First-principles data

Compound	Space group	measured	Functional	Calculated band gap Eg [eV]
monoclinic hafnium(IV) oxide	-	band gap 5.9 eV	HSE06	5.72
KNaH₄N₆O₁₈	P1	-	HSE06	4.83
H₃OHgF₃	R3c	-	r2SCAN+rVV10	2.40
RhPdCu2ZnAl3	R3m	-	HSEsol	0.00